| formula | symmetry | method | result | lab value |
|---|---|---|---|---|
| VPaPbO₅ | C2/c | DFT-r2SCAN | Vzz at the Pb nucleus 29.3 ×10²¹ V/m²; EFG asymmetry parameter η at the Pb site 0.44; Vzz at the V nucleus 2.47 ×10²¹ V/m²; EFG asymmetry parameter η at the V site 0.78; abs(CQ) for V 3.11 MHz; maximum vanadium nuclear quadrupole resonance (NQR) frequency 0.623 MHz | - |
| UTlNa₂Cl₆ | R3 | r2SCAN+U | Vzz at the Tl nucleus 5.11 ×10²¹ V/m²; EFG asymmetry parameter η at the Tl site 0.00 | - |
| PrRuSn | Pnma | DFT-r2SCAN | distance between the nearest ruthenium and tin atoms 2.67 angstrom; distance between the nearest praseodymium and ruthenium atoms 3.05 angstrom | - |
| Al₅CoZr | P4/mmm | DFT-r2SCAN | Zr 4d orbital occupancy per atom 3.5; DOS-weighted average of E − EF over occupied Zr 4d states -2.76 eV; Co 3d orbital occupancy per atom 8.1; DOS-weighted average of E − EF over occupied Co 3d states -2.11 eV; Al 3p orbital occupancy per atom 2.1; DOS-weighted average of E − EF over occupied Al 3p states -3.90 eV | - |
| SnNi₂BaSb | P4/nmm | DFT-r2SCAN | real dielectric function ε1(633 nm) -3.3; imaginary dielectric function ε2(633 nm) 9.1 | - |
| N₂H₈NaCrF₆ | Fm3̄m | r2SCAN+U | spontaneous magnetization 0.23 T | - |
| CuMn₂P₃O₁₂ | P1̄ | r2SCAN+U | magnetic moment per atom 0.33 μB/atom | - |
| ScNi2Al5 | Immm | DFT-r2SCAN | abs(CQ) for Ni 4.04 MHz; maximum nickel nuclear quadrupole resonance (NQR) frequency 2.05 MHz | - |
| Au₄Ca₂Ba₃ | C2/m | DFT-r2SCAN | distance between the nearest calcium and gold atoms 3.01 angstrom; distance between the nearest barium and gold atoms 3.32 angstrom | - |
| Al₄Ga₄Mg₅ | I4/m | DFT-r2SCAN | bulk modulus K 62 GPa | - |
| RTP (RbTiO₅P) | - | DFT-r2SCAN | volume 14.0 A^3/atom | volume 13.91 Å³/atom (293 K, diffraction) |
| La2NiPd3Sb4 | P-4m2 | DFT-r2SCAN | interband ε2 at 3 eV 11; interband ε2 at 5 eV 8.9 | - |
| Na₃CO₃F | R3̄c | DFT-r2SCAN | Vzz at the Na nucleus -0.83 ×10²¹ V/m²; EFG asymmetry parameter η at the Na site 0.57; abs(CQ) for Na 2.08 MHz; maximum sodium nuclear quadrupole resonance (NQR) frequency 1.09 MHz; Vzz at the C nucleus 3.09 ×10²¹ V/m²; EFG asymmetry parameter η at the C site 0.00 | - |
| Li₅SbSe₄ | Immm | DFT-HSE06 | theoretical energy gap 1.50 eV | - |
| Zn₃Sc | Fm3̄m | DFT-r2SCAN | avg. Bader charge (Sc) 1.41 e; avg. Bader charge (Zn) -0.47 e | - |
| NbVGaC | P-6m2 | DFT-r2SCAN | average Bader volume of Nb 13.5 Å³; average Bader volume of V 9.6 Å³; average Bader volume of Ga 18.7 Å³; average Bader volume of C 10.9 Å³ | - |
| BeCsAs | C2/m | r2SCAN+rVV10 | CBM effective mass 0.78 m0 | - |
| Ga₆AuSr | P4/mmm | DFT-r2SCAN | nearest-neighbour spacing d(Ga–Ga) 2.49 angstrom; distance between the nearest gold and gallium atoms 2.65 angstrom; distance between the nearest strontium and gallium atoms 3.42 angstrom | - |
| Nb₂Te₉ | P1̄ | r2SCAN+rVV10 | nearest-neighbour spacing d(Te–Te) 2.69 angstrom; distance between the nearest niobium and tellurium atoms 2.84 angstrom | - |
| Ag(NH₃)₂F·2NH₃ | Pnna | r2SCAN+rVV10 | theoretical minimum vertical gap between the valence and conduction bands 3.34 eV | - |
| InAuCa₂ | P4/mmm | DFT-r2SCAN | heat of formation -0.69 eV/atom | - |
| Al₂NiNb₃N | Fd3̄m | DFT-r2SCAN | Drude plasma frequency 1.70 eV; √⟨v_F²⟩ 1.88 ×10⁵ m/s; resistivity–mean free path product (ρλ) 34.6 ×10⁻¹⁶ Ω m² | - |
| TiNiRhIn | F-43m | DFT-r2SCAN | magnetic moment per atom 0.00 μB/atom | - |
| BiPd₅Mg₆ | Immm | DFT-r2SCAN | Pd-4d N(EF) per eV per Pd atom 0.14; Bi-6s N(EF) per eV per Bi atom 0.031; Bi-6p N(EF) per eV per Bi atom 0.40 | - |
| ZrNiZnIn | F-43m | DFT-r2SCAN | L* 72; a* value 0.00; b* (CIELAB color) -4; chroma (C*ab) 4 | - |
| WNiCaSrO₆ | Pc | r2SCAN+U | electron m* at 17° relative to the a–b plane normal 4.6 m0; electron effective mass me* along the b direction 6.0 m0; me* (17° from [100]) 9.7 m0 | - |
| ZnNi₁₅Si₄ | P4/mmm | DFT-r2SCAN | heat of formation -0.37 eV/atom | - |
| La3Fe7B2 | R-3m | DFT-r2SCAN | largest local spin moment inside an integration sphere 2.72 μ_B | - |
| Ga₃Ni₄MgY₂ | P4̄m2 | DFT-r2SCAN | bulk modulus K 106 GPa | - |
| NbTa₂C₂ | C2/c | DFT-r2SCAN | bulk modulus K 256 GPa | - |
| CdAg₂SiO₄ | I4̄ | GW (G0W0 from HSE06) | theoretical minimum vertical gap between the valence and conduction bands 3.05 eV; quasi-particle pole strength at the valence band top 0.79; QP weight at the CBM 0.84; theoretical electronic band gap Eg with SOC included 2.06 eV; theoretical direct gap Eg,dir with spin-orbit coupling included 3.02 eV | - |
| SnNi₁₂Ti₃ | P4/mmm | DFT-r2SCAN | Vzz at the Sn nucleus 2.64 ×10²¹ V/m²; EFG asymmetry parameter η at the Sn site 0.00 | - |